First-principles data

crystal; space group; theory; volume [Å³ per atom]; lab value
C21H14O2S; P21; r2SCAN+rVV10; 10; -
InAcBa3S6; R-3c; r2SCAN+rVV10; 28; -
V2RhPt5; Pbam; r2SCAN; 15; -
YLa2CaTe4; P2/m; r2SCAN+rVV10; 32; -
Au2Pt; C2/m; r2SCAN; 17; -
ZnAu8Sc2; Immm; r2SCAN; 18; -
Mn3Ta2Hf; P4/mmm; r2SCAN; 15; -
CaBiVO5; Pbca; r2SCAN; 15; volume 14.78 Å³/atom (diffraction)